Calculations on cubic CuPt7 (Fm-3m) (+2% uniaxial strain along [111]) with MEAM (force field) yield a V/N of 14.8 Å³ per atom. Experimentally, unstrained CuPt7 (Fm-3m) has a volume of 14.77 Å³/atom (diffraction).

Calculations on orthorhombic Hf3B4 (Immm) (at 5 GPa) with DFT (r2SCAN) yield a V/N of 11.4 Å³ per atom.

With DFT (r2SCAN), we obtain for rhombohedral Au3LiNa2C6 (R32) (remark: doubtful: two programs disagree under PBEsol) a R at 589 nm of 18.71 % and an extinction coefficient at 589 nm of 0.008.

Calculations on orthorhombic CoFe2B2 (Immm) (at 15 GPa) with DFT (r2SCAN) yield a net spin moment of 1.00 Bohr magnetons per atom.

With DFT (PBEsol), we obtain for cubic UNa2Br6 (Fm-3m) a net spin moment of 0.22 Bohr magnetons per atom.

Calculations on monoclinic TaCa3O6 (C2/m) (+4.5% biaxial strain in the (100) plane) with DFT (r2SCAN) yield an average DOS within approximately ±0.2 eV of the Fermi level of 0.872 states/eV per atom, an energy difference ΔE with respect to the unstrained lattice of 33.28 meV atom⁻¹ and an average in-plane stress (tensile positive) of 8.670 GPa.

Calculations on orthorhombic Al2B4N3As3 (Amm2) with HSE12s+SOC yield a theoretical bandgap of 0.95 eV.

Calculations on tetragonal SnAg3Pt4 (I4/mmm) with DFT (PBEsol) yield a V/N of 16.1 Å³ per atom.

Calculations on tetragonal AuV8 (I4/mmm) with DFT (r2SCAN) yield an average DOS within approximately ±0.2 eV of the Fermi level of 0.951 states/eV per atom.

Calculations on rhombohedral In3Ga4N7 (R3m) with hybrid DFT (HSE06) yield a V/N of 13.1 Å³ per atom.

Calculations on monoclinic BiKSSe (P2/m) with r2SCANh (remark: doubtful: it includes the strain energy of another functional's geometry) yield a ΔE relative to the R3m ordered structure (33% unlike pairs) of 7.406 meV atom⁻¹.

With DFT-LDA, we obtain for beta-PbO (+2% uniaxial strain along [010]) a strong-absorption edge at α = 10 × 10⁴ cm⁻¹ of 2.559 eV, a R at 589 nm of 27.52 %, a real refractive index (589 nm) of 3.207, an extinction coefficient at 589 nm of 0.012, a real refractive index (193 nm) of 1.725 and an extinction coefficient at 193 nm of 1.689. Measurements on unstrained PbO (massicot, Pbcm) find a refractive index of 2.61 (at 589 nm).

With Stillinger-Weber (force field), we obtain for monoclinic Cd4S3Se (Pc) an energy per atom referenced to the Pmn21 atomic arrangement of 1.036 meV atom⁻¹.

Calculations on L12 TiPd3 (Pm-3m) (+2.4% biaxial strain in the (111) plane, other dimensions held) with DFT (r2SCAN) yield a ⟨d_NN⟩ of 2.775 Å, a shortest Pd–neighbor distance in the first coordination shell of 2.775 Å and a maximum distance from Pd to its first-shell neighbors of 2.819 Å.

With hybrid DFT (HSE06), we obtain for trigonal Sn2NiPd2Au (P3m1) (remark: without LO-TO splitting) a highest Γ-point phonon frequency of 198 cm⁻¹.

Calculations on orthorhombic MgPb3S4 (Pmn21) with DFT (PBEsol) yield a hole eff. mass (directional harmonic avg.) of 0.153 m₀.

Calculations on monoclinic C14H24N2NiO15P4 (C2/c) (at 1 GPa) with hybrid DFT (HSE06) yield a net spin moment of 0.03 Bohr magnetons per atom.

Calculations on orthorhombic Pd4Ti2HfSb4 (Ama2) with DFT (r2SCAN) yield a theoretical bandgap of 0.72 eV.

Calculations on orthorhombic MoTa2O8 (Cmm2) (+6.75% shear strain between [010] and [001]) with SCAN (remark: doubtful: the cells may differ in a second way, such as a distortion that only some of them made, so their differences needn't come from the stated change) yield a CBM effective mass of 1.80 m₀.

With PBEsol+SOC, we obtain for cubic Co6Hf2C (Fm-3m) a net spin moment of 0.20 Bohr magnetons per atom.

Calculations on Ni2CoGaO6 (R3) (+3% biaxial strain in the (0001) plane, other dimensions held) with DFT (PBEsol) yield a maximum local spin moment of 1.157 μ_B, an energy difference ΔE with respect to the unstrained lattice of 25.60 meV atom⁻¹ and an average in-plane stress (tensile positive) of 14.75 GPa.

Calculations on tetragonal AgPdNb (I4mm) with MACE-MPA-0 (machine-learned potential) yield a softest optical mode frequency at q = 0 (negative if unstable) of 147.7 cm⁻¹.

With EAM (force field), we obtain for monoclinic Ni4PdCo3 (C2/m) (remark: without LO-TO splitting) a highest Γ-point phonon frequency of 298 cm⁻¹.

Calculations on Cd2Zn4S5Te (P3) with GW (G₀W₀@r2SCAN) yield a theoretical minimum direct band gap of 2.806 eV.

With DFT (PBEsol), we obtain for trigonal AuNi2 (P-3m1) (on the lattice of Rh2Au) a longitudinal sound speed in the polycrystalline material of 3.297 km/s, a polycrystalline transverse sound velocity of 1.658 km/s and a Debye temperature from elastic wave velocities of 226.1 K.

With hybrid DFT (HSE06), we obtain for CaLiSeF (P4/nmm) (on the lattice of SrLiSeF) a theoretical bandgap of 3.80 eV.

With vdW-DF-C09, we obtain for Ba3SrPo4 (Pm-3m) a bulk modulus of 33 GPa.

With MS0, we obtain for monoclinic Ca4H6BrCl (C2/m) (-1.5% uniaxial strain along [010]) a hole eff. mass (directional harmonic avg.) of 0.310 m₀.

Calculations on cubic TiHfCl6 (Fm-3m) with SevenNet-l3i5 (machine-learned potential) yield a bulk modulus of 43 GPa.

Calculations on orthorhombic NbHf3CN2 (Imm2) (+1% uniaxial strain along [001]) with optB88-vdW yield an average DOS within approximately ±0.2 eV of the Fermi level of 0.439 states/eV per atom.

Calculations on wolframite-type MoNiO4 (P2/c) (spins up-up-down) with TASK yield a net spin moment of 0.11 Bohr magnetons per atom.

With DFT (PBEsol), we obtain for orthorhombic YLaMgO4 (Aem2) a CBM effective mass of 1.12 m₀.